DFT results

When W4S7Se (P3m1) is calculated with PET-MAD-S 1.6+D3(BJ) (machine-learned potential), the mean atomic volume is 18 Å3/atom.
When FeS (P6_3/mmc) is calculated with CHGNet 0.3.0 (machine-learned potential), the mean atomic volume is 12 Å3/atom. As measured, it has a volume of 14.47 Å³/atom (diffraction).
When Mn3Pt (P6_3/mmc) (+3% uniaxial deformation along [1-100]) is calculated with DFT-LDA, the mean atomic volume is 11 Å3/atom. Experimentally, unstrained Mn3Pt (Pm-3m) has a volume of 14.08 Å³/atom (diffraction).
When cubic diamond (C) (6 GPa) is calculated with r²SCAN, the mean atomic volume is 6 Å3/atom. In experiments on C (Fd-3m) at ambient pressure, the volume is 5.67 Å³/atom (323 K, diffraction).
We ran GGA-PBE on NiAs-type AlAs (P63/mmc) and found that its mean atomic volume is 19 Å3/atom. In experiments on AlAs (F-43m), the volume is 22.67 Å³/atom (diffraction).
We ran GGA-PBE on Nb8Co3Zn (C222) and found that its mean atomic volume is 16 Å3/atom.
When orthorhombic YBa2Cu3O7 (+0.5% biaxial strain parallel to (001)) is calculated with r²SCAN, the mean atomic volume is 13 Å3/atom. In experiments on unstrained YBa2Cu3O7 (Pmmm), the volume is 13.24 Å³/atom (diffraction).
When CsCl-type CaHg (Pm-3m) is calculated with GGA-PBEsol, the mean atomic volume is 26 Å3/atom.
When CuAu-ordered InGaSb2 (P-4m2) is calculated with GGA-PBEsol, the mean atomic volume is 31 Å3/atom.
When chalcopyrite CdSnAs2 (I-42d) is calculated with r²SCAN, the mean atomic volume is 28 Å3/atom.
When ZrO2 (P4_2/nmc) (+1.6% uniaxial deformation along [100]) is calculated with PET-OMAD-S (machine-learned potential), the mean atomic volume is 11 Å3/atom. Measurements on unstrained ZrO2 (P42/nmc) find a volume of 11.13 Å³/atom (diffraction).
We ran MACE-MPA-0 (machine-learned potential) on In2BAs3 (P3m1) and found that its mean atomic volume is 25 Å3/atom.
When orthorhombic CaCl2 (Pnnm) is calculated with DFT-LDA, the mean atomic volume is 26 Å3/atom. When it is measured, the volume is 28.09 Å³/atom (diffraction).
We ran r²SCAN on InGaSeTe (Ima2) (-0.75% biaxial strain parallel to (001)) and found that its mean atomic volume is 28 Å3/atom.
When RuFe3C4 (R3) (-1.5% biaxial strain parallel to (11-20)) is calculated with PET-OMAD-S (machine-learned potential), the mean atomic volume is 8 Å3/atom.
When Sn2GeSi (P3m1) (+1.5% biaxial strain parallel to (0001)) is calculated with GGA-PBE, the mean atomic volume is 30 Å3/atom.
When simple cubic Ge is calculated with DFT-LDA, the mean atomic volume is 19 Å3/atom. Measurements on Ge (Fd-3m) find a volume of 22.64 Å³/atom (298 K, diffraction).
When La2CoO4 (I4/mmm) (-2.4% biaxial strain in the (001) plane) is calculated with GGA-PBEsol, the mean atomic volume is 12 Å3/atom. Experiment gives unstrained La2CoO4 (Cmce) a volume of 13.50 Å³/atom (diffraction).
We ran GGA-PBE on Ba2Hf2Se3Te3 (P-6m2) (1 GPa) and found that its mean atomic volume is 31 Å3/atom.
When GeSi7C8 (P3m1) (+0.75% uniaxial deformation along [0001]) is calculated with PET-OMAD-S (machine-learned potential), the mean atomic volume is 11 Å3/atom.
When HfZr2Se6 (Immm) is calculated with MACE-MPA-0 (machine-learned potential), the mean atomic volume is 23 Å3/atom.
We ran GGA-PBEsol on zircon-type YVO4 (+3% uniaxial deformation along [110]) and found that its mean atomic volume is 13 Å3/atom. Experimentally, unstrained YVO4 (I41/amd) has a volume of 13.28 Å³/atom (diffraction).
We ran GGA-PBE on ZnSn (I-4m2) and found that its mean atomic volume is 23 Å3/atom.
We ran GGA-PBEsol on SnGeSeTe (R3m) (+3% biaxial strain parallel to (0001)) and found that its mean atomic volume is 27 Å3/atom.